Computed values

Calculations on B substituting for C in a sheet of C (1 in 32) with GGA-PBEsol (remark: doubtful: the result may have an error that comes from the set-up or the analysis) yield a maximum site-projected spin moment of 0.017 μB. With GGA-PBEsol, we obtain for the (10-11) surface of Gd2O2Se [P-3m1] (9.0 Å film) a maximum site-projected spin moment of 6.785 μB. With r2SCAN meta-GGA, we obtain for a sheet of CrCl3 a maximum site-projected spin moment of 2.893 μB. With PBE+D3(BJ), we obtain for cubic ZnCuAl₄O₈ [No. 216] a maximum site-projected spin moment of 0.608 μB. Calculations on CoSnO3 [R-3] with PBE+rVV10L yield a maximum site-projected spin moment of 2.588 μB. With rev-vdW-DF2, we obtain for MnBi2Te4 [R-3m] a maximum site-projected spin moment of 4.163 μB. Experimentally, MnBi2Te4 (R-3m) has an ordered moment of 4.04 μB (for Mn, 10 K, neutron powder diffraction). Calculations on monoclinic K₂MgMnF₆ [No. 12] with DFT-LDA yield a maximum site-projected spin moment of 4.863 μB. With TPSS, we obtain for TiBrCl [P4/nmm] a maximum site-projected spin moment of 1.703 μB. With WC, we obtain for substitutional potassium on the barium site in rhombohedral ordered Ba₀.₅Sr₀.₅F₂ [No. 166] (1 out of 4) a maximum site-projected spin moment of 0.093 μB. Calculations on the (110) surface of GdO [F-43m] (5.7 Å film) with r2SCAN meta-GGA (remark: not the ground state) yield a maximum site-projected spin moment of 6.840 μB. Calculations on trigonal MnZnS₂ [No. 156] with mBJ (remark: not the ground state) yield a maximum site-projected spin moment of 4.267 μB. Calculations on orthorhombic LiMnVO₄ [No. 63] with GGA-PBEsol (remark: not the ground state) yield a maximum site-projected spin moment of 3.842 μB. Calculations on rhombohedral BiRuAl₂O₆ [No. 146] with GGA-PBEsol yield a maximum site-projected spin moment of 0.746 μB. With r2SCAN meta-GGA, we obtain for the tetragonal GdRuPdSi₂ (100) surface [No. 119] (4.1-Å-thick slab) a maximum site-projected spin moment of 7.041 μB. With rVV10, we obtain for a two-dimensional (2D) nanosheet of monoclinic MoPtS₃Se [No. 6] (2-layer slab) a maximum site-projected spin moment of 0.000 μB. With r2SCAN meta-GGA, we obtain for tetragonal CaCuF₄ [No. 140] a maximum site-projected spin moment of 0.760 μB. Calculations on the cubic EuB₆ (110) surface [No. 221] (8.8-Å-thick slab) with r2SCAN+rVV10 yield a maximum site-projected spin moment of 6.709 μB. With GGA-PBEsol, we obtain for the (001) surface of FeGa3 [P42/mnm] (9.7 Å film) a maximum site-projected spin moment of 1.200 μB. Calculations on a neutral silicon vacancy defect in hexagonal SiO₂ [No. 182] (36-atom host supercell) with GGA-PBE (remark: doubtful) yield a maximum site-projected spin moment of 0.767 μB. Calculations on Al3V3C4O4 [Pm] with HSE06 hybrid DFT yield a maximum site-projected spin moment of 1.298 μB. Calculations on substitutional antimony on the tin site (next to 2 S and 4 Se) in a sheet of Sn₂GeSSe₅ (1 out of 6) with r2SCAN meta-GGA yield a maximum site-projected spin moment of 0.091 μB. Calculations on orthorhombic MnCrAl₂O₄Cl₄ [No. 42] with LDA+U yield a maximum site-projected spin moment of 3.927 μB. Calculations on orthorhombic Ge₄ZrNbTi₂O₁₆ [No. 23] with r2SCAN meta-GGA yield a maximum site-projected spin moment of 0.223 μB. Calculations on a two-dimensional (2D) nanosheet of rhombohedral TiCrI₆ [No. 146] (3-layer slab) with LDA+U yield a maximum site-projected spin moment of 3.528 μB.